Computed values

Calculations on La2ZrS5 in Pnma with r2SCAN yield an a-axis length of 11.608 Å, a unit cell dimension b of 8.232 Å and a cell length c of 7.449 Å. Experimentally, it has a = 11.478, b = 8.201, c = 7.38 Å (100 K, diffraction, on the paper's own axes).

With PBE+D3, we obtain for CdI2-type CoBr2 (remark: D3 may have made this false) an a-axis length of 3.694 Å and a cell length c of 6.008 Å. As measured, it has a = 3.728 Å (CdI2 type).

With PBE0, we obtain for MnPS3 in No. 12 an a-axis length of 6.085 Å, a unit cell dimension b of 10.540 Å, a cell length c of 7.601 Å and an interaxial angle β of 105.42 deg. Experiment gives MnPS3 (C2/m) a = 6.08 Å (on the paper's own axes).

With vdW-DF2, we obtain for tetragonal Pt2Si an a-axis length of 4.063 Å and a cell length c of 6.259 Å. Experiment gives it a = 3.948, c = 5.963 Å (diffraction).

With PBE, we obtain for Na2In2GeSe6 in No. 9 an a-axis length of 12.838 Å, a unit cell dimension b of 8.413 Å, a cell length c of 13.115 Å and an interaxial angle β of 108.53 deg.

Calculations on Y5Si3 in P63/mcm with vdW-DF3-opt2 yield an a-axis length of 8.408 Å and a cell length c of 6.320 Å. As measured, Y5Si3 (P63/mcm) has a = 8.403, c = 6.303 Å.

With r2SCAN+rVV10, we obtain for Ni3P in I-4 an a-axis length of 8.840 Å and a cell length c of 4.316 Å. Measurements on it find a = 8.954 Å (Ni3P type, 298 K, powder XRD).

With MS2, we obtain for β-NaFeO2-type LiGaSe2 an a-axis length of 6.874 Å, a unit cell dimension b of 8.234 Å and a cell length c of 6.576 Å. Experiment gives it a = 6.832, b = 8.237, c = 6.535 Å (diffraction, on the paper's own axes).